DFT results

Experiment gives CaSnO3 (orthorhombic perovskite) a band gap of 4.4 eV.
Task: estimate the HSE result for calcium tin oxide (space group P4/mbm, no. 127).
Answer: computed electronic band gap 3.76 eV

Q: What does r²SCAN give for Cu2MnGa (space group Fm-3m, no. 225) (parallel spins) (remark: doubtful)?
A: The magnetic moment is 1.04 μB per atom.

Q: What does BLYP+D3(BJ) give for ordered Mg0.25Hg0.75S (space group R3m, no. 160) ((0001) biaxial strain, ε = +1.6%)?
A: The strain energy Es is 3.414 meV atom⁻¹ and the average in-plane stress (σxx + σyy)/2 (tensile > 0) is 1.305 GPa.

Task: estimate the r²SCAN result for TiNi6Ge6 (space group P6/mmm, no. 191).
Answer: enthalpy of formation -0.30 eV atom⁻¹

Q: What does HISS give for chalcopyrite-type zinc tin antimonide?
A: The V/N is 31.1 Å^3/atom.

Experiment gives LaN (Fm-3m) a volume of 18.50 Å³/atom (diffraction).
Task: estimate the LDA result for rock-salt lanthanum nitride.
Answer: V/N 17.7 Å^3/atom

Task: estimate the r²SCAN result for ordered Mg0.5Zn0.5S0.5Se0.5 (space group Pm, no. 6) ((001) biaxial strain, ε = +0.8%).
Answer: V/N 22.9 Å^3/atom

Task: estimate the PET-OMat-S (machine-learned potential) result for Sr2AgAl (space group P2_1/m, no. 11) (remark: doubtful: it relaxed to a cell whose proportions differ from the given one's by over 8%; without LO-TO splitting).
Answer: highest-frequency Γ mode without LO–TO splitting 221 cm-1